DFT-r2SCAN run on Co2AuSn4 [R-3m], under 10 GPa finished: N(E) within ~0.2 eV of E_F = 0.427 states/eV per atom
DFT-r2SCAN run on Sr2Bi2O2S3 [C2/m] finished: a-axis length = 13.15 Å, unit cell dimension b = 3.984 Å, lattice parameter c = 9.524 Å, D_calc = 5.808 g cm⁻³, mean distance to the closest neighbouring atom = 2.407 Å, conventional unit-cell parameter β = 124.2 °
optB88-vdW run on La2SiBr2 [R-3m] (remark: without LO-TO splitting) finished: highest phonon wavenumber at q = 0 (without LO–TO splitting) = 280 cm⁻¹
DFT-PBEsol run on Pb2MgZnS4 [Pmm2], on the lattice of Pb2MgSnS4 finished: computed E_g^dir = 0.954 eV
evGW0@PBEsol run on LiAgAl2Sn2Se8 [Imm2], +1% uniaxial strain along [001] finished: computed bandgap energy = 0.66 eV
DFT-r2SCAN run on SrZnAsH [R-3m], using the CaZnAsH cell parameters finished: computed E_g^dir = 1.893 eV
MACE-MPA-0 (machine-learned potential) run on BaCaCu8Sb4 [C2/m] finished: ΔE_f = -0.22 eV per atom
WC run on FeGaO3 [P63/mmc] finished: largest local magnetic moment (spin contribution) = 3.961 μ_B [expt.: FeGaO3 (Pna21): ordered moment 4.5 μB (for Fe, Fe2 site)]
rSCAN run on elpasolite Cs2NaYBr6, (001) in-plane biaxial strain of +0.8% finished: mean atomic volume = 36.7 Å3/atom [expt.: unstrained Cs2NaYBr6 (Fm-3m): volume 36.12 Å³/atom (diffraction)]
evGW0@r2SCAN run on PdSiSe3 [C2/m], -2% strain applied along the [100] axis finished: computed bandgap energy = 2.07 eV
DFT-PBEsol run on Cu2ZnSiO4 [C2/m] finished: effective mass of electrons = 0.52 m₀
DFT-r2SCAN run on CrPd8 [I4/mmm], AFM, alternating (110) planes finished: net magnetic moment μ = 0.00 μ_B/atom
DFT-r2SCAN run on BaLaTi2N5 [P4/mmm], using the BaLaTi2O5 cell parameters finished: mean distance to the closest neighbouring atom = 2.118 Å, avg. NN distance at the N site (2 neighbors) = 1.999 Å
WC run on CsFeI3 [P63/mmc], FM spin arrangement finished: N(E) within ~0.2 eV of E_F = 1.232 states/eV per atom, spin polarisation near the Fermi level = -100 %, largest local magnetic moment (spin contribution) = 3.447 μ_B
PBEsol+DMFT run on Sc3Rh2Pt [P4/mmm], (001) in-plane biaxial strain of -1% finished: highest long-lived on-site d-electron moment in the paramagnetic (PM) phase = 0.060 μ_B, largest instantaneous d-electron local moment = 1.178 μ_B, mass enhancement m*/m = 1.036
HSE06+D3 run on C18H10Cl2O2S2 [P-1], under 0.5 GPa finished: computed bandgap energy = 2.03 eV [expt.: C18H10Cl2O2S2 (P-1) at ambient pressure: optical gap 2.08 eV (295 K, optical spectroscopy)]